Calculated properties

Compound, Space group, Case, experiment, Theory, Remark, Result
As27Ga11Mg8Sn8, "I-4, tetragonal", point defect Ge(Ga), -, a hydrogen-like model (on r2SCAN's band mass), a hydrogen-like estimate, "defect's donor level, below the conduction-band bottom 0.01 eV; defect's deepest level, from the nearer band edge 0.01 eV"
HfOs4Si2Zr, "P4/mmm, tetragonal", (113) slab, -, r2SCAN, -, surface energy 2.49 J/m2
Cs2BaSrBr6, P21/c, -, -, "r2SCAN+U ΔSCF, scaled to measurement", -, estimated energy of Ce³⁺'s lowest 4f-5d absorption 3.58 eV
La7O24Sc8Th, "P-1, triclinic", -, -, r2SCAN, -, volume 13.3 Å³/atom
Zr2TiGeO8, I-42m, -, -, r2SCAN, -, volume 10.4 Å³/atom
AuB2Mo, "P3m1, trigonal", -, -, r2SCAN, -, shear modulus 103 GPa; Young's modulus 267 GPa
AsO4V, "Cmcm, orthorhombic", -, -, HSE06, -, calculated least direct gap 3.17 eV; density 4.52 g/cm³; energy above competing phases -8 meV/atom
CuMg2, "Fddd, orthorhombic", -, volume = 18.22 Å³/atom (diffraction), r2SCAN, -, volume 17.6 Å³/atom
τ-boride Al2B6Co21, -, (111) slab, -, RPBE, -, surface energy 2.11 J/m2
Ga5Ge2Nb6Si5, "Pmma, orthorhombic", -, -, r2SCAN, -, calculated band gap 0.00 eV
F6MgNi2, "P-31m, trigonal", -, -, r2SCAN+U+rVV10, the magnetic order is undecided, magnetic moment 0.00 μB/atom
In10Pb5Sc2Zr3, "F222, orthorhombic", -, -, r2SCAN, -, density 8.86 g/cm³; energy above competing phases 100 meV/atom; cohesive energy 3.38 eV/atom; states at Fermi level 0.38 per eV per atom
CoFe3, "P4/mmm, tetragonal", (311) slab, -, r2SCAN, -, surface energy 2.81 J/m2
B12Br2CsK5O20, "Pm, monoclinic", (20-1) slab, -, r2SCAN, -, surface energy 0.66 J/m2
CdBeTe2, Pna21, -, -, "r2SCAN+rVV10, without spin-orbit coupling, averaged at 300 K, over all directions", -, mean hole mass 0.67 mₑ
ordered Ge0.0625Si0.9375C, "Pm, monoclinic", -, -, HSE06+D3, -, density 3.51 g/cm³